Simulation summary

Formula & Symmetry & Case & experiment & Method & Remark & Result \\
\hline
C$_9$H$_9$NO$_2$ & P-1 & +2.4% (001) biaxial strain, out-of-plane dimension fixed & - & HSE06+D3 & - & average nearest-neighbour interatomic distance 1.132 Å; shortest N nearest-neighbour distance 1.010 Å; longest center-to-vertex distance in the N coordination polyhedron 1.023 Å \\
CoTi$_3$Cu$_4$ & P4mm & - & - & MACE-MPA-0 (machine-learned potential) & - & B$_0$ 128 GPa \\
C$_{12}$H$_{12}$N$_2$Te$_2$ & P-1 & - & volume 11.63 Å³/atom (93 K, diffraction) & PET-MAD-S 1.6+D3(BJ) (machine-learned potential) & - & V/N 11.4 Å3/atom \\
Zr6RuS & P-1 & - & - & DFT (PBEsol) & - & V/N 20.3 Å3/atom \\
Cd$_4$SnS$_5$ & R-3m & - & - & DFT (PBEsol) & - & heat of formation -0.52 eV atom⁻¹ \\
TaNi$_2$Al$_5$ & I4/mmm & - & - & DFT (r2SCAN) & - & B$_0$ 154 GPa \\
Au$_6$CuAl$_2$ & C2/m & - & - & EAM (force field) & - & softest optical mode frequency at q = 0 (negative if unstable) 32.24 1/cm \\
Ta2Nb3Te4 & Cm & - & - & DFT (r2SCAN) & doubtful: it relaxed to a cell whose proportions differ from the given one's by over 8% & theoretical energy band gap 0.00 eV \\